Compound & Symmetry & Case & Functional & Remark & Volume [Å³ per atom] & experiment \\
\hline
SnGeSi & Cm & - & MACE-MPA-0 (machine-learned potential) & - & 25.8 & - \\
fcc gold & - & - & PBE & - & 18.0 & volume = 16.96 Å³/atom (diffraction) \\
WHfO4 & P-421m & - & MACE-MPA-0 (machine-learned potential) & doubtful: it relaxed to a cell whose proportions differ from the given one's by over 8% & 12.5 & - \\
tetragonal Te (tellurium) & P4/mmm & - & PET-MAD-S 1.6 (machine-learned potential) & - & 32.4 & Te (P3121): volume = 33.94 Å³/atom (diffraction) \\
K4ZnAs2 & C2221 & - & PBEsol & - & 32.6 & K4ZnAs2 (R-3m): volume = 36.67 Å³/atom (293 K, diffraction) \\
orthorhombic TiCoRbF$_7$ & Cmcm & - & PBE+U & - & 13.9 & - \\
cubic FeNi & Pm$\bar{3}$m & - & MACE-MPA-0 (machine-learned potential) & - & 11.7 & FeNi (P4/mmm): volume = 11.49 Å³/atom (diffraction) \\
hexagonal Mg$_2$Br$_3$I & P$\bar{6}$m2 & - & PBE & - & 34.1 & - \\
Ni2PAs & P-6m2 & +2% biaxial strain in the (0001) plane & BLYP & - & 14.9 & - \\
MoWS4 & C2/m & - & MACE-MPA-0+D3(BJ) (machine-learned potential) & - & 18.0 & - \\
InGa2AlO6 & R3 & R3 order with 23% unlike pairs & MACE-MPA-0+D3(BJ) (machine-learned potential) & - & 10.2 & - \\
monoclinic SiGe & P2$_1$/m & -2% equibiaxial strain in (001) & r2SCAN & - & 20.7 & - \\
orthorhombic Ti$_2$HfPb$_3$O$_9$ & Cmmm & - & MACE-MPA-0 (machine-learned potential) & - & 13.2 & - \\
tetragonal ZrTiPb$_2$O$_6$ & P4/mmm & - & SevenNet-0 (machine-learned potential) & - & 13.7 & - \\
rhombohedral NbTaLi$_2$O$_6$ & R$\bar{3}$ & -1% equibiaxial strain in (10$\bar{1}$0) & MACE-MPA-0 (machine-learned potential) & - & 10.9 & - \\
rhombohedral Ti$_2$CoMnO$_6$ & R3 & - & PBEsol & not the ground state & 10.1 & - \\
trigonal Hg$_6$SeTe$_5$ & P3m1 & - & MACE-MPA-0 (machine-learned potential) & - & 36.1 & - \\
PbZnSSe & Pmm2 & - & LDA & - & 26.6 & - \\
Ti2GeSi3 & C2 & -1.5% biaxial strain in the (001) plane & PET-OMat-S (machine-learned potential) & - & 14.3 & - \\
sphalerite zinc telluride & - & - & rev-vdW-DF2 & - & 29.5 & volume = 28.22 Å³/atom (diffraction) \\
monoclinic Cu$_3$GeO$_4$ & Cm & under 12 GPa pressure & rev-vdW-DF2 & - & 9.5 & - \\
Sn2GeSiO8 & Pm & +0.5% biaxial strain in the (001) plane & MACE-MPA-0 (machine-learned potential) & - & 10.7 & - \\
hexagonal Mo$_3$TiS$_8$ & P$\bar{6}$m2 & - & r²SCAN+rVV10 & - & 18.3 & - \\
B2 cobalt aluminide & - & - & r2SCAN & - & 11.3 & - \\
rhombohedral NiIrRu$_2$Si$_8$ & R3m & - & PBE & - & 14.9 & - \\
CaMg2Sb2 & P-3m1 & - & WC & - & 27.8 & volume = 28.51 Å³/atom (diffraction) \\
WVO4 & P21/c & +0.8% biaxial strain in the (010) plane & PBE & - & 11.1 & - \\
In3NAs2 & Imm2 & +2% biaxial strain in the (001) plane & PBEsol & - & 23.4 & - \\
tetragonal Nb$_2$KRbO$_6$ & P4/mmm & -1.6% [001] uniaxial strain & SevenNet-l3i5 (machine-learned potential) & - & 13.4 & - \\
NbAs & I41md & - & PW91 & - & 17.7 & volume = 17.39 Å³/atom (diffraction) \\
InBN2 & Cm & at 12 GPa & rev-vdW-DF2 & - & 10.0 & - \\
cubic LiCl (lithium chloride) & F$\bar{4}$3m & - & vdW-DF & - & 22.4 & LiCl (Fm-3m): volume = 17.00 Å³/atom (diffraction) \\